Calculated properties

At the PET-OMat-S (machine-learned potential) level, Li3CoNi5Ge3 (Imm2) shows a volume of 11.3 Å³ per atom.
According to HSEsol+SOC, In2Al2SbAs3 (Cm) has a volume of 26.4 Å³ per atom.
According to PBEsol, niobium trialuminide (NbAl₃) (No. 123) has a volume of 16.4 Å³ per atom.
At the r2SCAN0 level, RbSrSbCl₆ (No. 149) shows a volume of 35.5 Å³ per atom.
According to HSE06, Co₃NiRu₄ (No. 229) (remark: doubtful) has a volume of 13.2 Å³ per atom.
At the LDA level, CdY₂Ag (No. 123) shows a volume of 23.0 Å³ per atom.
According to PBEsol, Fe₆SnGe (No. 123) has a volume of 12.3 Å³ per atom.
According to r2SCAN-L, MoPd4 (I4/m) (+3% biaxial strain in the (001) plane) has a volume of 15.4 Å³ per atom.
At the SCAN+rVV10 level, scandium tantalate (ScTaO₄) (No. 119) shows a volume of 13.1 Å³ per atom.
At the r2SCAN level, Ca₃SeC₃ (No. 187) (+1% equibiaxial strain in (0001)) shows a volume of 19.4 Å³ per atom.
At the rigid-ion Morse (force field) level, Mg5ZnO6 (P4/mmm) shows a volume of 9.4 Å³ per atom.
At the r2SCAN+rVV10 level, La₂FeAlO₆ (No. 87) (remark: not the ground state) shows a volume of 11.4 Å³ per atom.
According to SevenNet-0+D3(BJ) (machine-learned potential), Mg₂Zr₃TiO₁₀ (No. 8) has a volume of 13.1 Å³ per atom.
At the PET-MAD-S 1.6 (machine-learned potential) level, BaSrPBr (R3m) shows a volume of 34.6 Å³ per atom.
At the r2SCAN level, CaGa₂S₃Se (No. 1) shows a volume of 24.3 Å³ per atom.
At the rVV10 level, InGa₃Te₂S₂ (No. 156) shows a volume of 28.1 Å³ per atom.
According to Stillinger-Weber (force field), Cd₂Zn₅Te₇ (No. 160) has a volume of 29.9 Å³ per atom.
At the LDA level, InGaAlSb₃ (No. 36) shows a volume of 29.9 Å³ per atom.
According to LDA, Sn2Si3C3 (Pm) has a volume of 14.5 Å³ per atom.
At the r2SCAN level, InAu₂Bi (No. 6) (at a pressure of 8 GPa) shows a volume of 21.2 Å³ per atom.
At the rVV10 level, InGeSbSe₄ (No. 160) shows a volume of 26.5 Å³ per atom.
At the BEEF-vdW level, Na₂HgS₂ (No. 139) shows a volume of 26.9 Å³ per atom.
Measurements on ZnWO4 (P2/c) find a volume of 11.03 Å³/atom (diffraction). At the r2SCAN level, ZnWO4 (I41/a) shows a volume of 11.2 Å³ per atom.
At the r2SCAN level, AgLaO₂ (No. 194) shows a volume of 16.0 Å³ per atom.
According to PET-OMAD-S (machine-learned potential), ZnGa₃N₄ (No. 215) has a volume of 11.5 Å³ per atom.
At the r2SCAN level, MgYAu₂Cd₂ (No. 164) (+0.5% equibiaxial strain in (0001)) shows a volume of 21.3 Å³ per atom.
According to SevenNet-0+D3(BJ) (machine-learned potential), Hf₂ZrTiS₄Se₄ (No. 12) has a volume of 21.9 Å³ per atom.
According to PBEsol, Hf₂MoVN₂ (No. 6) has a volume of 12.9 Å³ per atom.
At the HSE06 level, WC-type HfS (P-6m2) shows a volume of 17.0 Å³ per atom.
At the MACE-MPA-0 (machine-learned potential) level, AgAuO₂ (No. 47) shows a volume of 15.3 Å³ per atom.
When WN (P-6m2) is measured, the volume is 10.23 Å³/atom (diffraction). At the PET-OMAD-S (machine-learned potential) level, tungsten mononitride (WN) (No. 62) shows a volume of 10.0 Å³ per atom.
At the r2SCAN+rVV10 level, CaCo3B (Pm-3m) shows a volume of 12.9 Å³ per atom.